Calculated properties

NaLiH4O2BrI (Pm), at 4 GPa; LDA; lowest optical phonon at the zone centre (negative if imaginary): 77.69 cm⁻¹; mean electronic relative permittivity: 3.340; long-wavelength refractive index (mean over directions): 1.827
TaNbVW (F-43m); MACE-MPA-0 (machine-learned potential); shear modulus (Hill average): 45.46 GPa; Young's modulus (Hill average): 127.6 GPa; elastic constant C11: 340.1 GPa; elastic constant C12: 159.5 GPa; elastic constant C44: 27.62 GPa; Poisson's ratio (Hill average): 0.403
Heusler Co2MnSb (Fm-3m); LDA; net magnetic moment: 1.36 μB/atom
HgZn4TeS4 (P1); r2SCAN; longitudinal speed of sound in a polycrystal: 4.428 km/s; transverse speed of sound in a polycrystal: 2.308 km/s; elastic Debye temperature: 273.3 K
SrScGa2 (Amm2); PBEsol; lowest optical phonon at the zone centre (negative if imaginary): 91.43 cm⁻¹
SrPd2As2 (I4/mmm); PBEsol; formation energy: -0.80 eV/atom
MnGa4 (Im-3m), external pressure of 4 GPa; LDA+SOC; density of states within about 0.4 eV of the Fermi level: 0.512 states/eV per atom; largest spin moment on one atom: 0.779 μB; largest orbital moment on one atom, in size: 0.003 μB; vs measured: MnGa4 (Im-3m): ordered moment 0.8 μB (for Mn, at 1.5 K, by neutron powder diffraction, on a polycrystal)
InPO2 (R-3m); LDA (remark: without LO-TO splitting); highest zone-center phonon frequency: 464 cm-1